- cubic sodium monosulfide, -1.6% equibiaxial strain in (001): RPBE average volume per atom 25 Å³/atom; vs lab value: unstrained Na2S (Fm-3m): volume 23.39 Å³/atom (diffraction)
- Ca3CoVO6 [C2/c, no. 15]: r2SCAN largest local magnetic moment (spin contribution) 2.620 Bohr magnetons
- InB2N3 [P6_3/mcm, no. 193]: HSE06@PBE calculated energy band gap 3.4 eV
- ScBiSb2Se6, 2D slab: HSE06 (remark: doubtful) EA 4.8 eV
- SnGe3Se3Te [Pm, no. 6], strained +1.8% in shear between [100] and [010]: PBE calculated energy band gap 0.3 eV
- calcite-type cadmium(II) carbonate: PBE lowest optical phonon frequency at Γ (imaginary shown as negative) 93.44 cm^-1, mean clamped-ion dielectric constant 3.322, direction-averaged n(0) 1.823, double refraction (ne − no) -0.254; vs lab value: refractive index 1.828 (calcite type, at 589 nm, in the basal plane)
- RuGe [Pm-3m, no. 221], +2.4% axial strain along [001] at fixed cross-section: PET-OMat-S (machine-learned potential) strain-induced change in total energy 8.931 meV/atom, uniaxial normal stress (compression negative) 8.227 GPa
- ordered In0.75Ga0.25N [P3m1, no. 156], +2% biaxial strain in (0001), no Poisson relaxation: PBE average distance from each atom to its closest neighbor 2.124 Å, minimum first-shell distance around N 1.966 Å, first-shell N bond distance (max.) 2.223 Å
- Ta2O5 [Cmmm], +0.8% uniaxial strain along [100]: r2SCAN first-shell O bond distance (max.) 2.199 Å, ⟨ε⊥⟩ -0.229 %
- Ni3Ag3Sn2 [P-4m2], -3% biaxial strain in the (110) plane: PET-OMat-S (machine-learned potential) strain-induced change in total energy 3.840 meV/atom, average in-plane stress (tensile positive) -1.165 GPa
- FePtPdNi [Cmmm, no. 65]: PBEsol magnetic moment per atom 1.1 μB/atom
- GeSn2N4 [P2_1/m, no. 11], uniaxial [001] strain of -1%: PBEsol unit cell dimension a 8.532 Å, b 3.313 Å, unit-cell edge length c 8.520 Å, mass per unit volume 5.751 g/cc, average distance from each atom to its closest neighbor 1.921 Å, minimum first-shell distance around N 1.829 Å
- B20 manganese silicide, -1.5% equibiaxial strain in (001): PBEsol magnetic moment per atom 0.4 μB/atom; vs lab value: unstrained MnSi (B20, P213): saturation moment per atom 0.2 μB (spontaneous moment per Mn; helimagnetic in zero field)
- ordered Zn3P1.5As0.5 [R-3m, no. 166]: r2SCAN density of states N(E) averaged over approximately EF ± 0.2 eV 0.103 states/eV per atom
- Be2BiCl [P3m1, no. 156]: HSE06 calculated energy band gap 0.0 eV
- GaPO4 [I-4]: PBE electron band mass 0.56 m0
- lithium metathioborate (LiBS2) [R3m, no. 160]: PBE unit cell dimension a 3.373 Å, unit-cell edge length c 18.65 Å, mass per unit volume 2.219 g/cc, average distance from each atom to its closest neighbor 1.972 Å
- hafnium(IV) oxide (HfO2) [P4_2/nmc, no. 137]: PET-OMat-S (machine-learned potential) lowest optical phonon frequency at Γ (imaginary shown as negative) 54.53 cm^-1
- ordered In0.4Al0.6P [Imm2, no. 44], -2% equibiaxial strain in (100): PBEsol first-shell P bond distance (max.) 2.511 Å, out-of-plane strain normal to (100) 1.480 %
- 4H-carborundum, +3% axial strain along [0001] at fixed cross-section: GFN1-xTB (tight binding) electron band mass 0.54 m0; vs lab value: unstrained SiC (4H, P63mc): electron mass 0.4 m_e (per valley with 3 valleys, used for Richardson constant on (0001))
- Pd5B [I4/mmm, no. 139], uniaxial [110] strain of +2.4%: r²SCAN+rVV10 average volume per atom 14 Å³/atom
- Sr2TiHfO6 [Fm-3m, no. 225]: PBEsol E_form -3.4 eV atom⁻¹
- zabuyelite (dilithium carbonate), +2.4% biaxial strain in (001), no Poisson relaxation: PBEsol lowest optical phonon frequency at Γ (imaginary shown as negative) 104.9 cm^-1, mean clamped-ion dielectric constant 2.422, direction-averaged n(0) 1.556; vs lab value: unstrained Li2CO3 (monoclinic, C2/c): refractive index 1.43 (at 589 nm, lower of two listed values)
- HfCoIr2Si4 [Pm, no. 6], -1.5% equibiaxial strain in (001): PBEsol first-shell Co bond distance (max.) 2.352 Å, out-of-plane strain normal to (001) 1.590 %